First-principles data

- Zn2VN3 (Cmc21): DD-r²SCANH with spin-orbit coupling computed band gap 2.33 eV [experimental value: Zn2VN3 (alloy, P63mc): band gap 2.15 eV (film, optical transmittance edge)]
- vacancy-ordered double perovskite Cs2SnCl6 (Fm-3m): r²SCAN+rVV10 bulk modulus 15 GPa
- Zn2PN3 (Cmc21): DFT (r2SCAN) magnetization M 0.00 μB per atom
- Sr2PI (R-3m): PET-OMAD, Reuss's bound at 300 K (on a structure that the potential relaxed and DFT didn't) MLFF Reuss bound on the bulk modulus at T = 300 K 26 GPa
- Sr2SbCl (R-3m): r²SCAN+rVV10 atomic volume 33.9 Å³ per atom
- Mg2NbN3 (Cmc21): DFT (r2SCAN) crystal density 3.86 g/cm3, formation energy with respect to competing phases 44 meV atom⁻¹, E_coh 5.23 eV/atom
- YInSe2 (R-3m): an optimally tuned hybrid (PBE-based, with a spin-orbit correction) computed smallest vertical gap minus fundamental gap at the optimally tuned hybrid level 0.88 eV
- LaRh5Si2 (Immm): DFT (r2SCAN) atomic volume 16.1 Å³ per atom
- vacancy-ordered double perovskite Cs2ZrCl6: r²SCAN+rVV10 crystal density 3.45 g/cm3, formation energy with respect to competing phases -161 meV atom⁻¹, E_coh 4.11 eV/atom [experimental value: density 3.33 g/cm³ (cubic)]
- KBiSe2 (R-3m): DFT (r2SCAN) high-frequency dielectric constant ε∞ (r2SCAN) 8.17
- chalcopyrite CuAlSe2: DFT (r2SCAN) magnetization M 0.00 μB per atom
- Ca2BiCl (R-3m), gap: HSE06, wavelength: 589, thickness: 500: r²SCAN+rVV10 with independent particles and HSE06's gap independent-particle electronic dielectric constant 7.13
- Rb2ZrBr6 (Fm-3m): hybrid DFT (HSE06) computed band gap 3.77 eV